Calculated properties

Calculations on MgCd2PAs (P3m1) with PBE0@PBE (remark: doubtful: the step to a band edge, which was taken from another method's bands, may not hold here) yield a calculated smallest direct gap of 1.408 eV.
Calculations on diniobium pentoxide (Nb₂O₅) (P2₁/m) (-2.4% [100] uniaxial strain) with HSE06@PBE yield a calculated smallest direct gap of 4.778 eV. Measurements on unstrained Nb2O5 (orthorhombic, Pbam) find a band gap of 3.5 eV.
Calculations on Ga2AlAs3 (P3m1) with GGA-PBE yield a calculated smallest direct gap of 0.518 eV.
Calculations on fluorite-type strontium difluoride (biaxial ε∥ = -1%, (110) plane) with LDA yield a calculated smallest direct gap of 7.036 eV.
Calculations on β-tritin tetranitride with mBJ yield a calculated smallest direct gap of 1.045 eV. When Sn3N4 (γ, spinel, Fd-3m) is measured, the band gap is 1.6 eV (direct, approximate).
With GW (G0W0 from PBEsol), we obtain for anatase TiO2 (I41/amd) (+2.4% biaxial strain in the (001) plane, other dimensions held) a calculated smallest direct gap of 3.743 eV. In the lab, unstrained TiO2 (anatase, I41/amd) shows a smallest direct gap of 3.5 eV.
Calculations on ordered W₀.₂₅Mo₀.₇₅S₂ (Cm) (+2% [010] uniaxial strain, lateral dimensions fixed) with r2SCAN+rVV10 yield a calculated smallest direct gap of 1.345 eV.
Calculations on Al₂GaN₃ (P3̄m1) (biaxial ε∥ = +2.4%, (0001) plane) with HSE06@PBE yield a calculated smallest direct gap of 3.533 eV. In the lab, Al2GaN3 (alloy, P63mc) shows a band gap of 4.87 eV (film, optical transmittance and reflectance).
Calculations on Ag5PS4I2 (Amm2) (+2% biaxial strain in the (001) plane) with HSE06@PBE yield a calculated smallest direct gap of 2.365 eV.
Calculations on rutile germanium(IV) oxide (P4₂/mnm) (biaxial ε∥ = +0.75%, (110) plane) with GGA-PBE yield a calculated smallest direct gap of 1.059 eV. Experimentally, unstrained GeO2 (rutile, P42/mnm) has a band gap of 4.68 eV (10 K, optical absorption).
With GGA-PBEsol, we obtain for Mg₂O₃Zn (I4/mmm) (+1.6% [100] uniaxial strain, lateral dimensions fixed) a calculated smallest direct gap of 3.135 eV.
With HSE06@PBE, we obtain for Cd₂F₆Hg (Immm) a calculated smallest direct gap of 4.078 eV.
With PBE0, we obtain for Mg3Al2N4 (C2/c) a calculated smallest direct gap of 4.610 eV.
Calculations on CdO₈W₂Zn (P2) (biaxial ε∥ = +1.5%, (100) plane) with GGA-PBEsol yield a calculated smallest direct gap of 2.887 eV.
Calculations on zirconium orthogermanate (ZrGeO₄) (I4̄m2) with HSE06 yield a calculated smallest direct gap of 4.843 eV.
Calculations on AlN (F-43m) (+0.8% biaxial strain in the (110) plane) with PBE+D3 yield a calculated smallest direct gap of 4.002 eV. Experiment gives AlN (F-43m) a smallest direct gap of 5.93 eV (film, spectroscopic ellipsometry).